Compound; Space group; System; expt.; Theory; Remark; Result
AuAg; No. 59; -; -; r2SCAN meta-GGA; doubtful; mean magnitude of the group velocity on the Fermi surface 11.00 10⁵ m/s
InAl3N4; No. 38; +3% (001) biaxial strain; -; HSE12; -; calculated Eg 3.53 eV
B19 VPt; -; under uniaxial strain of +4.5% in the [001] direction; -; MEAM (force field); without LO-TO splitting; highest Γ-point phonon frequency 277 cm-1
K4Na2AsP; No. 187; -; -; DFT (PBEsol); -; wavenumber of the lowest-lying optical phonon at the Brillouin zone centre (negative if imaginary) 61.15 cm-1
SrCu2Te2; No. 164; -; -; DFT (PBEsol); -; atomic volume 24.6 Å³ per atom
GaAl4P2N3; No. 5; -; -; r2SCAN meta-GGA; -; ΔHf -0.94 eV per atom
Ba3Bi2Se6; No. 166; using the Sr3Bi2Se6 cell parameters; -; HSE06 hybrid DFT; -; calculated Eg 1.06 eV
CsBrF2; No. 58; (010)-plane biaxial strain: +1.5%, cell clamped out of plane; -; r2SCAN meta-GGA; -; "wavenumber of the lowest-lying optical phonon at the Brillouin zone centre (negative if imaginary) 25.93 cm-1; average ε∞ 2.232; zero-frequency electronic refractive index (directional average) 1.494"
Ni2GaSb; No. 187; -; -; WC; -; "average DOS within approximately ±0.2 eV of the Fermi level 0.531 states/eV per atom; mean magnitude of the group velocity on the Fermi surface 6.343 10⁵ m/s"
Fe3AlGe2; No. 65; -; -; r2SCAN meta-GGA; -; "lattice parameter a 4.998 Å; unit cell dimension b 8.651 Å; c 4.046 Å; calculated density 6.451 g/cm^3; mean NN distance 2.486 Å; average nearest-neighbor distance around Al (CN = 6) 2.498 Å"
Y2SiMoO8; No. 82; -1.2% (001) biaxial strain; -; SevenNet-0+D3(BJ) (machine-learned potential); -; "E_strained − E_unstrained 3.058 meV atom⁻¹; ⟨σ∥⟩ (tension positive) -3.519 GPa"
MoSiN2; No. 156; -; -; DFT (PBEsol); -; elastic Debye temperature θD 676.6 K
LaInCu2O4; No. 164; using the LaYCu2O4 cell parameters; -; HSE06 hybrid DFT; -; calculated lowest direct band-gap energy E_dir 2.079 eV
barium monoaluminate; No. 40; (001)-plane biaxial strain: +2%, cell clamped out of plane; BaAl2O4 (P63): optical gap = 6.5 eV (roughly, at 10 K, by ultraviolet excitation spectroscopy, on a powder); DFT (PBEsol); -; calculated Eg 3.83 eV
Ba3HfZr2O9; No. 164; -; -; r2SCAN meta-GGA; doubtful; hole effective mass (harmonic mean over directions) 1.276 m_e
Cr2FePd2; No. 63; -; -; DFT (PBEsol); -; atomic volume 12.7 Å³ per atom
Zr2PdN; No. 194; -; -; DFT (PBEsol); -; bulk modulus 177 GPa
α-tin monoselenide; No. 62; under uniaxial strain of -1.6% in the [100] direction; unstrained SnSe (orthorhombic, Pnma): smallest direct gap = 1.2 eV (300 K); GW (G0W0 from r2SCAN); -; calculated lowest direct band-gap energy E_dir 1.349 eV
BaCaMg2In2; P-3m1; -; -; DFT (PBEsol); -; "wavenumber of the lowest-lying optical phonon at the Brillouin zone centre (negative if imaginary) 61.96 cm-1; 300 K lattice-scattering resistivity in the basal plane 38.88 μΩ cm; phonon-induced electrical resistivity in the c direction at room temperature 49.79 μΩ cm; total EPC strength λ 0.358; mean free path of electrons at room temperature 6.261 nm"
TiSi3C4; No. 8; -; -; HSE06 hybrid DFT; -; atomic volume 11.0 Å³ per atom
PtCu5; P4/mmm; -; -; HSE06 hybrid DFT; -; average DOS within approximately ±0.2 eV of the Fermi level 0.260 states/eV per atom
BeO; P42/mnm; +2% uniaxial strain along [110], other dimensions held; unstrained BeO (wurtzite, P63mc): band gap = 10.6 eV; DFT (PBEsol); -; calculated Eg 6.88 eV
FePtNi2; No. 22; -; -; r2SCAN meta-GGA; -; atomic volume 12.2 Å³ per atom
Hg2Mg2S3Se; No. 25; -; -; r2SCAN+SOC; -; ΔHf -0.93 eV per atom
Cs3TaS2Se2; Fmm2; -; -; DD-r2SCANH; -; calculated lowest direct band-gap energy E_dir 4.581 eV
Ga4AlN5; I-4m2; -; -; r2SCAN meta-GGA; -; "Tr(κL)/3 at room temperature 116.9 W m⁻¹ K⁻¹; κL (⊥ c, 300 K) 135.6 W m⁻¹ K⁻¹; mean phonon thermal conductivity κph at room temperature, excluding phonon-isotope scattering 132.4 W m⁻¹ K⁻¹"
InGa2NAs2; No. 44; -; -; r2SCAN meta-GGA; -; "calculated density 5.786 g/cm^3; mean NN distance 2.282 Å; lattice parameter a 3.807 Å; unit cell dimension b 3.894 Å; c 16.19 Å; average distance from the N site to its 4 nearest neighbors 2.179 Å"
NaIF6; No. 148; -; -; r2SCAN+D3(BJ)-ATM; -; hole effective mass (harmonic mean over directions) 2.721 m_e
yttrium niobate; No. 13; -; -; WC; doubtful: it includes the strain energy of another functional's geometry; ΔHf -3.42 eV per atom
LaAgZn2; No. 225; -; -; rSCAN; -; atomic volume 20.7 Å³ per atom
CuIr2; No. 164; -; -; HSE06 hybrid DFT; without LO-TO splitting; highest Γ-point phonon frequency 236 cm-1
Sr4TeSe3; R-3m; -; -; SevenNet-l3i5 (machine-learned potential); -; "elastic constant C44 25.13 GPa; VRH Poisson's ratio 0.284; aggregate compressional wave velocity VP 3.730 km s⁻¹; aggregate shear-wave velocity VS 2.048 km s⁻¹; elastic Debye temperature θD 212.2 K"